{"compound": "monoclinic WAg2Rb8S8", "space_group": "No. 5", "method": "HSE06", "computed band gap [eV]": 1.9}
{"compound": "triclinic AlMn3NaO8", "space_group": "No. 2", "method": "HSE06", "largest atomic moment [μB]": 2.57, "magnetisation [T]": 0.00, "lead of parallel spins over the best other order [meV per magnetic atom]": -15}
{"compound": "orthorhombic ferric fluoride (FeF3)", "space_group": "No. 51", "measured": "FeF3 (R-3c): volume 12.98 Å³/atom (diffraction)", "method": "r2SCAN+U", "volume [Å³/atom]": 13}
{"compound": "hexagonal Ir3HfB2", "space_group": "No. 191", "method": "r2SCAN", "energy of formation [eV/atom]": -0.6}
{"compound": "rhombohedral In4CaNa15O9F11", "space_group": "No. 160", "method": "HSE06", "computed band gap with spin-orbit coupling [eV]": 1.81}
{"compound": "orthorhombic CrMnF7", "space_group": "No. 66", "method": "r2SCAN+U+rVV10", "density [g/cm³]": 3.00, "energy above competing phases [meV/atom]": 127}
{"compound": "trigonal Mo2MgCuN3", "space_group": "No. 164", "method": "r2SCAN", "volume [Å³/atom]": 10}
{"compound": "rhombohedral InScO3", "space_group": "No. 148", "method": "r2SCAN", "energy of formation [eV/atom]": -2.8}
{"compound": "tetragonal Cu2Pt2Mn4N", "space_group": "No. 123", "method": "r2SCAN", "net moment [μB/atom]": 0.0}
{"compound": "monoclinic Cd3CuO4", "space_group": "No. 12", "method": "r2SCAN+U", "net moment [μB/atom]": 0.0}
{"compound": "rhombohedral Fe3Sb2", "space_group": "No. 166", "method": "r2SCAN+rVV10", "energy of formation [eV/atom]": 0.1}
{"compound": "BiSe2", "space_group": "P21/m", "method": "the learned potential PET-MAD, at its own relaxed structure and not DFT's", "volume in a learned potential, at its own relaxed structure [Å³ per atom]": 29.55, "formation energy in a learned potential, at its own relaxed structures [eV per atom]": -0.254, "energy above rivals in a learned potential, at its own relaxed structures [meV per atom]": 110}